CuHg(SeO3)2 [P21/c]
functional: optB88-vdW
volume: 15 Å³/atom
measured: volume = 14.51 Å³/atom (293 K, diffraction)

BaLa$_{2}$In$_{2}$Se$_{7}$ [Pbam]
functional: r2SCAN+D4
volume: 28 Å³/atom

marcasite-type osmium diantimonide
functional: RPBE
volume: 22 Å³/atom
measured: volume = 21.24 Å³/atom (298 K, diffraction)

Ca2Ta2O7 [C2]
functional: r2SCAN0
volume: 13 Å³/atom
measured: Ca2Ta2O7 (Fd-3m): volume = 12.67 Å³/atom (diffraction)

lead germanate [P3]
functional: r2SCAN0
volume: 17 Å³/atom
measured: volume = 16.95 Å³/atom (298 K, diffraction)

chalcopyrite AgAlSe2 [I-42d]
functional: DFT (r2SCAN)
volume: 25 Å³/atom
measured: volume = 23.83 Å³/atom (diffraction)

Na$_{2}$Be$_{4}$(B$_{2}$O$_{5}$)(BO$_{3}$)$_{2}$ [P1]
functional: DFT (PBEsol)
volume: 10 Å³/atom

Sm$_{2}$Mn$_{3}$Sb$_{4}$S$_{12}$ [C2/m]
functional: rev-vdW-DF2
volume: 21 Å³/atom
measured: volume = 22.05 Å³/atom (293 K, diffraction)

anglesite (lead(II) sulfate)
functional: hybrid DFT (HSE06)
volume: 14 Å³/atom

TlAgSe$_{2}$ [P$\bar{3}$1m]
functional: DFT (PBEsol)
volume: 27 Å³/atom
measured: volume = 28.01 Å³/atom (diffraction)

NaAlGe [P4/nmm]
functional: PBE+D3
volume: 21 Å³/atom
measured: volume = 21.46 Å³/atom (diffraction)

wulfenite (lead molybdate) [I4$_{1}$/a]
functional: DFT (PBEsol)
volume: 15 Å³/atom
measured: volume = 14.88 Å³/atom (diffraction)

YbTe [Fm-3m]
functional: AM05
volume: 29 Å³/atom
measured: volume = 32.31 Å³/atom (diffraction)

AlB2-type zirconium diboride
functional: r2SCAN0
volume: 10 Å³/atom
measured: volume = 10.18 Å³/atom (diffraction)

KIO4 [I41/a]
functional: revPBE
volume: 21 Å³/atom
measured: volume = 17.49 Å³/atom (diffraction)

iridium trisilicide [P6$_{3}$mc]
functional: HSEsol
volume: 15 Å³/atom
measured: volume = 13.57 Å³/atom (diffraction)

rhombohedral boron carbide
functional: r2SCAN+D4
volume: 7 Å³/atom

Co3S4 [Fd-3m]
functional: r2SCANh
volume: 15 Å³/atom
measured: volume = 14.84 Å³/atom (diffraction)

lead chlorophosphate [P6$_{3}$/m]
functional: DFT (r2SCAN)
volume: 15 Å³/atom
measured: volume = 15.14 Å³/atom (diffraction)

potassium metasilicate [P2$_{1}$/c]
functional: vdW-DF-cx
volume: 17 Å³/atom
measured: volume = 16.80 Å³/atom (diffraction)

CdMoTeO6 [P-421m]
functional: SCAN
volume: 14 Å³/atom
measured: volume = 14.05 Å³/atom (diffraction)

wurtzite indium nitride [P6$_{3}$mc]
functional: SCAN
volume: 16 Å³/atom
measured: volume = 15.39 Å³/atom (diffraction)

ε-tellurium tetraiodide
functional: r2SCANh
volume: 46 Å³/atom

SbSBr [Pnma]
functional: r2SCAN+D4
volume: 27 Å³/atom
measured: volume = 26.75 Å³/atom (diffraction)